Compound & Space group & System & Functional & Remark & Highest Γ-point phonon frequency [cm⁻¹] & expt. \\
\hline
CaHOBr & P6₃mc & - & hybrid DFT (HSE06) & without LO-TO splitting & 3779 & - \\
Mg₂BrI₃ & Pm & +3% uniaxial strain along [010], other dimensions held & MACE-MPA-0+D3(BJ) (machine-learned potential) & without LO-TO splitting & 269 & - \\
cubic ScN & - & +3% biaxial strain in the (110) plane, other dimensions held & DFT (PBEsol) & without LO-TO splitting & 265 & ScN (Fm-3m): highest zone-centre phonon 340.7 cm⁻¹ (film, spectroscopic ellipsometry) \\
Zr₃S₃Se₂Te & Cm & +1.5% biaxial strain in the (001) plane, other dimensions held & rVV10 & without LO-TO splitting & 294 & - \\
MgS & P6₃mc & - & DFT (r2SCAN) & without LO-TO splitting & 431 & MgS (Fm-3m): highest zone-centre phonon 240 cm⁻¹ (infrared spectroscopy) \\
KAgMgS₂ & P2/c & - & DFT (PBEsol) & without LO-TO splitting & 372 & - \\
Cd₅SnS₄Te₂ & P3m1 & - & DFT (PBEsol) & without LO-TO splitting & 279 & - \\
In2Al2PAs3 & P-4m2 & -1% biaxial strain in the (110) plane & rev-vdW-DF2 & without LO-TO splitting & 364 & - \\
GaGeAs & R3̄m & on the lattice of GaGeSb & DFT (PBEsol) & without LO-TO splitting & 238 & - \\
Ba₂ZnF₆ & P3̄m1 & - & DFT (r2SCAN) & without LO-TO splitting & 452 & - \\
TlNbO₃ & R3m & - & DFT (r2SCAN) & without LO-TO splitting & 609 & - \\
VAu & Pmma & - & hybrid DFT (HSE06) & without LO-TO splitting & 250 & - \\
Zn₅S₃SeTe & R3m & -1.5% biaxial strain in the (10-10) plane & Stillinger-Weber (force field) & without LO-TO splitting & 459 & - \\
TaF₄ & I4/mmm & -3% biaxial strain in the (001) plane, other dimensions held & DFT-LDA & without LO-TO splitting & 711 & - \\
Ta₂WMoC₂ & Pm & - & PET-OMat-S (machine-learned potential) & without LO-TO splitting & 683 & - \\
LaY₂LuO₆ & P3m1 & - & DFT (PBEsol) & without LO-TO splitting & 547 & - \\
Ti6O & P-31m & +2.4% uniaxial strain along [0001] & PET-OMat-S (machine-learned potential) & without LO-TO splitting & 480 & - \\
diamond (C) & - & +3.38% shear strain between [001] and [110] & hybrid DFT (HSE06) & without LO-TO splitting & 1415 & unstrained C (diamond, Fd-3m): highest zone-centre phonon 1332 cm⁻¹ (single crystal, T2g, Raman) \\
YZrP2 & R-3m & - & hybrid DFT (HSE06) & without LO-TO splitting & 352 & - \\
φ-AgIn2 & I4/mcm & -3% biaxial strain in the (110) plane & hybrid DFT (HSE06) & without LO-TO splitting & 204 & - \\
Ba₂SeTe & R3̄m & - & DFT (PBEsol) & without LO-TO splitting & 120 & - \\
WRh₃ & I4/mmm & at 5 GPa & MACE-MPA-0 (machine-learned potential) & without LO-TO splitting & 202 & - \\
Ge₂ClF₅ & I4mm & - & DFT (PBEsol) & without LO-TO splitting & 578 & - \\
BaZrN2 & P4/nmm & at 8 GPa & BLYP & without LO-TO splitting & 716 & - \\
Ca₅TeSe₄ & Immm & - & MACE-MPA-0 (machine-learned potential) & without LO-TO splitting & 225 & - \\
CdSbP & C2 & +0.5% uniaxial strain along [100] & DFT-LDA & without LO-TO splitting & 422 & - \\
Tl₂SCl₆ & Fm3̄m & - & vdW-DF-C09 & without LO-TO splitting & 361 & - \\
GaIn₃As₂BiSb & Cm & - & PET-OMat-S (machine-learned potential) & without LO-TO splitting & 223 & - \\
Ga4AlSb5 & I-4 & - & DFT-LDA & without LO-TO splitting & 310 & - \\
CaF2-type NiSi₂ & - & +6.75% shear strain between [110] and [001] & DFT (r2SCAN) & without LO-TO splitting & 358 & - \\
TiVMo₆ & P4/mmm & - & DFT (PBEsol) & without LO-TO splitting & 306 & - \\
ZrAg3 & P63/mmc & - & PET-MAD-S 1.6 (machine-learned potential) & without LO-TO splitting & 177 & - \\